Simulation summary

PBEsol predicts that Cu4 Hf1 Ir1 in F-43m, no. 216 has a bulk modulus K of 205 GPa.
PBEsol gives CaZrSi2O7 in C2 a formation energy per atom of -3.16 eV per atom.
HSE06 predicts that Al1 As1 H1 Na1 in P63mc, no. 186 (under an applied pressure of 9 GPa) (remark: without LO-TO splitting) has a highest-frequency Γ mode without LO–TO splitting of 1807 1/cm.
r2SCAN predicts that Pt3 Ru1 in Pm-3m, no. 221 (remark: without LO-TO splitting) has a highest-frequency Γ mode without LO–TO splitting of 193 1/cm.
LDA predicts that rocksalt ZrC has a volume of 12.5 A^3/atom. In experiments on it, the volume is 12.98 Å³/atom (298 K, diffraction).
HSE06 gives Bi1 K2 O6 Ta1 in Fm-3m, no. 225 a formation energy per atom of -1.88 eV per atom.
PBEsol+D3(BJ) predicts that Ag1 Br2 Rb1 in R-3m, no. 166 has a formation energy per atom of -1.17 eV per atom.
HSE06+BSE gives Ge1 O4 Zr1 in Cmmm, no. 65 a refractive index n at 589 nm with electron-hole interaction of 2.144.
LDA predicts that PdB3 in P-6m2 has a volume of 8.4 A^3/atom.
HSE06 predicts that Al2 B1 Ga1 Sb4 in P3m1, no. 156 has a DOS within ~0.2 eV of EF of 0.020 states/eV per atom.
SevenNet-l3i5 (machine-learned potential) gives C2 N1 Nb1 Ta2 in Cm, no. 8 a bulk modulus K of 297 GPa.
MACE-MPA-0 (machine-learned potential) predicts that ordered TaNi2Al1.5Ga1.5 in I4/mmm, no. 139 has a C44 of 103.9 GPa, a Poisson's ratio (Voigt–Reuss–Hill average) of 0.335, a longitudinal wave velocity of the polycrystalline aggregate of 5.309 km/s, a vt (polycrystal) of 2.645 km/s and a Debye temperature derived from elastic moduli of 370.5 K.
r2SCAN predicts that La4 Pd3 Pt3 Y2 in I4/mmm, no. 139 has a DOS within ~0.4 eV of EF of 0.700 states/eV per atom.
PBEsol predicts that Au1 In2 in Fm-3m, no. 225 (remark: without LO-TO splitting) has a highest-frequency Γ mode without LO–TO splitting of 120 1/cm.
r2SCAN+D3(BJ)-ATM gives Y2O in Fddd a calculated bandgap energy of 0.00 eV.
SG4 gives Li2 Na1 S1 Se3 Ta1 in Cm, no. 8 (remark: doubtful: it includes the strain energy of another functional's geometry) a Li3TaSSe3–Na3TaSSe3 mixing energy (R3m endmembers as reference) of -4.236 meV atom⁻¹.
HSE06 predicts that ordered BeCd0.5Zn1.5Te3 in P3m1, no. 156 has a calculated bandgap energy of 2.23 eV.
DD-PBE0 gives Cl6 Rb2 S1 in Fm-3m, no. 225 a calculated bandgap energy of 3.79 eV.
r2SCAN predicts that Ti4WNi3 in P4/mmm has a DOS within ~0.2 eV of EF of 1.184 states/eV per atom.
r2SCAN gives Au1 F5 Rb2 in P4/mmm, no. 123 a volume of 20.5 A^3/atom.
SG4 gives F5 K1 Zr1 in Immm, no. 71 a Debye temperature derived from elastic moduli of 262.3 K.
PBEsol gives ordered Al0.5Ga0.5NbO4 in Cm, no. 8 a bulk modulus K of 183 GPa.
HSE06 predicts that Cs1 Rb1 S1 in R-3m, no. 166 (remark: doubtful) has an orientationally averaged effective hole mass (harmonic average) of 2.639 m₀.
rev-vdW-DF2 predicts that TaWSe3Te in P3m1 (+3% biaxial strain in the (0001) plane) has a DOS within ~0.2 eV of EF of 0.503 states/eV per atom, a strain energy of 22.51 meV atom⁻¹ and an average in-plane stress (tensile positive) of 5.143 GPa.
PET-MAD-S 1.6 (machine-learned potential) gives Ag2 Hf1 P2 in P-3m1, no. 164 an isotropic shear modulus μ (Hill approximation) of 39.94 GPa, a Hill Young's modulus EH of 106.8 GPa, a C11 of 163.7 GPa, a C12 of 96.58 GPa, a C13 of 82.73 GPa and a C33 of 140.2 GPa.
HSE06+D3 gives α-nitrogen (N) (under an applied pressure of 3 GPa) a calculated smallest direct gap of 9.072 eV. Experiment gives N2 (Pa-3) an optical gap of 8.5 eV (film, 6 K, VUV absorption).
PBEsol gives CuPt-ordered Ga0.5Al0.5As in R3m, no. 160 (remark: without LO-TO splitting) a highest-frequency Γ mode without LO–TO splitting of 358 1/cm.
HSE06 predicts that S1 Sn1 in Cmc21, no. 36 has a calculated smallest direct gap of 1.568 eV. Experimentally, S1 Sn1 (α, orthorhombic) has a smallest direct gap of 1.3 eV.
vdW-DF3-opt2 gives Al4NP3 in P3m1 a formation energy per atom of -0.65 eV per atom.
PBEsol predicts that ordered GeS0.2Se0.6Te0.2 in R3m, no. 160 (biaxially strained by -1% in the (0001) plane) (remark: doubtful: it relaxed to a cell whose proportions differ from the given one's by over 8%) has a calculated smallest direct gap of 0.323 eV.
PBEsol predicts that Au2 Bi1 Cu1 Se4 in I-42m, no. 121 has a formation energy per atom of -0.02 eV per atom.
HSE06 gives In3GaAl3As7 in R3m a calculated bandgap energy of 0.99 eV.